| compound | symmetry | system | theory | remark | result | measured |
|---|---|---|---|---|---|---|
| VW3Hg | P4/nmm | - | r2SCAN | - | volumetric mass density 16.07 g/cm3; signed distance to the hull of all other phases (positive above) 155 meV atom⁻¹; cohesive energy of the solid 5.73 eV atom⁻¹; Fermi-level density of states 0.37 per eV per atom | - |
| Mg2ZnTe3 | Pnnm | - | r2SCAN+rVV10 | - | E_f -0.8 eV atom⁻¹ | - |
| TlAuSe | Cmcm | (100) surface | r2SCAN | - | specific surface energy 0.1 J/m2 | - |
| W2OsGa | P4/nmm | - | r2SCAN | - | K0 279 GPa | - |
| Ba3Ru2O9 | R-3c | - | r2SCAN | - | elongation of the equilibrium crystal habit 1; flatness of the Wulff polyhedron 1.64; fraction of the Wulff shape covered by the predominant {hkl} family 84 %; Wulff-averaged surface energy 0.43 J/m2; E_f of a 5 nm nanoparticle -1.981 eV atom⁻¹; sphericity Ψ of the equilibrium particle shape 0.83 | - |
| BiInSn2O8 | Immm | - | r2SCAN | - | volume 13 Å3/atom | - |
| LiScZrSn2Ta2O13 | P2_1 | - | HSE06 | - | calculated E_gap 5.3 eV | - |
| TaSn2 | Fddd | (010) facet | PBEsol | - | specific surface energy 1.4 J/m2 | - |
| CsLa2YTe4 | R-3m | (0001) facet | r2SCAN+rVV10 | - | WF 1.5 eV | - |
| half-Heusler HfIrSb | F-43m | - | r2SCAN+rVV10 | - | volumetric mass density 13.23 g/cm3; signed distance to the hull of all other phases (positive above) -269 meV atom⁻¹; cohesive energy of the solid 6.72 eV atom⁻¹ | - |
| GaAlAs2O8 | P-1 | - | r2SCAN | - | shear modulus 139 GPa; modulus of elasticity 350 GPa | - |
| Ag3AsO4 | P-43n | - | HSE06 | - | calculated E_gap 1.3 eV | band gap 1.55 eV (powder, diffuse reflectance) |
| GeSi38BC39As | P1 | - | r2SCAN | - | shear modulus 198 GPa | - |
| HgZnGa3As3Se2 | Pmn2_1 | - | r2SCAN+rVV10 | - | E_f -0.5 eV atom⁻¹ | - |
| Sr7Bi2Sn23O32 | P1 | - | r2SCAN | - | volumetric mass density 5.89 g/cm3; signed distance to the hull of all other phases (positive above) 118 meV atom⁻¹; cohesive energy of the solid 4.58 eV atom⁻¹ | - |
| CsSb | Cmcm | (150) facet | r2SCAN+rVV10 | - | WF 2.2 eV | - |
| MoO3 | P4bm | - | r2SCAN+U | - | E_f -1.9 eV atom⁻¹ | MoO3 (Pnma): formation enthalpy -755.3 kJ/mol, or -1.957 eV/atom (298 K) |
| PdPtCdPb | Cmcm | - | r2SCAN | - | E_f -0.3 eV atom⁻¹ | - |
| K2Ag7Cd8 | P-3 | - | PBEsol | - | volume 26 Å3/atom | - |
| ordered Cs0.5K1.5SnCl4 | P1 | - | r2SCAN+rVV10 | - | shear modulus 7 GPa; modulus of elasticity 19 GPa | - |
| Bi3Ga2IrO9 | P-3 | - | HSE06+D3 | - | calculated E_gap 1.9 eV | - |
| Lu5Ge3 | I4/mcm | - | r2SCAN | - | shear modulus 47 GPa; modulus of elasticity 116 GPa | - |
| TlDy15O23(O2) | P1 | - | r2SCAN | - | shear modulus 63 GPa; modulus of elasticity 167 GPa | - |
| LiInO2 | Pnma | hydrogen in an interstitial position (H_i) | a hydrogen-like model (on r2SCAN+rVV10's band mass) | a hydrogen-like estimate | HSE06 depth of the defect's deepest level from the nearer band edge 0.03 eV; interstitial H donor level below the CBM (HSE06) 0.03 eV | - |